r²SCAN predicts that RuHfSi2 (Pmma, No. 51) has a calculated band gap of 0.0 eV.

GGA-PBEsol predicts that Al4NiPt3 (R3, No. 146) (+0.5% biaxial strain in the (0001) plane) has a density of states within about 0.2 eV of the Fermi level of 0.193 states/eV per atom, an energy relative to the unstrained cell of 0.712 meV/atom and a mean in-plane stress, positive in tension of 1.579 GPa.

revPBE gives Al2ScLaO6 (P-3m1, No. 164) a hole mass (harmonic mean over directions) of 1.701 m_e.

GGA-PBE gives SnZnCdO4 (Pmma, No. 51) a volume of 13 Å³ per atom.

GGA-PBEsol gives OsTeSe (Pmn21, No. 31) (remark: without LO-TO splitting) a highest zone-center phonon of 267 cm⁻¹.

MACE-MPA-0 (machine-learned potential) gives B2 MgY (Pm-3m) a bulk modulus of 43 GPa. Experimentally, MgY (Pm-3m) has a bulk modulus of 42 GPa (Voigt average from measured stiffnesses).

RPBE gives ordered Na0.5Li0.5S (P63/mmc, No. 194) (-1.6% uniaxial strain along [1-100]) a calculated band gap of 1.0 eV.

GGA-PBEsol gives NbCo2Al (P4/mmm) (remark: doubtful) a bulk modulus of 185 GPa.

GGA-PBEsol predicts that GeSi2N4 (Imma, No. 74) (-1.2% uniaxial strain along [100]) has a volume of 9 Å³ per atom.

LDA gives CoRhRuNb (Pmmm, No. 47) a density of states within about 0.2 eV of the Fermi level of 0.905 states/eV per atom and a mean Fermi velocity of 4.013 10⁵ m/s.

PBE+D3 gives ZnSiO3 (R32, No. 155) (-3% uniaxial strain along [0001]) a calculated smallest direct gap of 3.778 eV.

r²SCAN gives W3Mo5 (C2) (-1.2% biaxial strain in the (001) plane) (remark: doubtful) an energy relative to the unstrained cell of 7.390 meV/atom.

GGA-PBE predicts that SnMnBa2O6 (P-3m1, No. 164) (+1% uniaxial strain along [0001]) has a magnetic moment of 0.3 μB per atom.

GGA-PBEsol gives AlGa5P6 (Cm, No. 8) (+2% biaxial strain in the (001) plane, other dimensions held) an electron effective mass of 0.15 electron masses.

PBE+D3(BJ) predicts that BiSbSe2 (P3m1) (on the lattice of BiSbTe2) has a density of states within about 0.4 eV of the Fermi level of 0.137 states/eV per atom.

GGA-PBE gives CoLiF4 (P21/c, No. 14) (-1% uniaxial strain along [100]) (remark: not the ground state) a longest distance from F to its first shell of neighbours of 2.019 Å and a mean transverse strain of 0.282 %.

HSE06 gives CdI2-type HfSe2 a calculated smallest direct gap of 2.150 eV. Measurements on it find a smallest direct gap of 2.02 eV (1T, reflectivity).

GGA-PBE gives Cu4VO4 (I-4) a density of states within about 0.2 eV of the Fermi level of 0.527 states/eV per atom.

r²SCAN gives ordered Sc0.375Ga0.25Al0.375N (Cm, No. 8) an electron effective mass of 0.70 electron masses.

SevenNet-l3i5 (machine-learned potential) predicts that Ni4GeSi3 (R3) (+1% biaxial strain in the (0001) plane) has a volume of 12 Å³ per atom.

PET-OMat-S (machine-learned potential) predicts that Ti2NbHfSi4 (Pmmm, No. 47) (-0.8% biaxial strain in the (100) plane) has an energy relative to the unstrained cell of 0.981 meV/atom and a mean in-plane stress, positive in tension of -1.275 GPa.

GGA-PBEsol gives Zn2CdMg3O6 (Cm, No. 8) (+1.2% biaxial strain in the (001) plane) an energy relative to the unstrained cell of 1.636 meV/atom and a mean in-plane stress, positive in tension of 1.875 GPa.

LDA predicts that SbB3N4 (Pmm2, No. 25) has a calculated band gap of 0.0 eV.

GGA-PBEsol predicts that Fe3Si (Pm-3n, No. 223) has a volume of 11 Å³ per atom. Experimentally, Fe3Si (Fm-3m) has a volume of 11.24 Å³/atom (diffraction).

GGA-PBE predicts that BiTi2LaO6 (Cm, No. 8) has a density of states within about 0.2 eV of the Fermi level of 0.217 states/eV per atom.

PET-OMat-S (machine-learned potential) gives HfZr2Ga (Fm-3m) a volume of 21 Å³ per atom.

GGA-PBE gives ordered Sn0.375Si0.125Ge0.5 (P3m1, No. 156) (-0.5% biaxial strain in the (11-20) plane) an energy relative to the unstrained cell of 0.100 meV/atom and a mean in-plane stress, positive in tension of -0.144 GPa.

GGA-PBE predicts that GaAgCs2Cl6 (P-3m1, No. 164) (+2.4% uniaxial strain along [0001], other dimensions held) (remark: without LO-TO splitting) has a highest zone-center phonon of 253 cm⁻¹.

GGA-PBEsol predicts that InGa2Al3P6 (Pm) has a volume of 21 Å³ per atom.

GGA-PBEsol predicts that YLu (P-6m2, No. 187) has a density of states within about 0.2 eV of the Fermi level of 1.769 states/eV per atom and a mean Fermi velocity of 2.855 10⁵ m/s.

PBE+D3(BJ) gives AlBNP (P-6m2, No. 187) a lattice constant a of 3.161 Å, a lattice constant c of 6.477 Å, a density of 2.453 g/cm³ and a mean distance to the nearest neighbour of 1.825 Å.

r²SCAN gives ordered Al0.25Ga0.75Sb0.25P0.75 (R3m, No. 160) a formation energy of -0.4 eV per atom.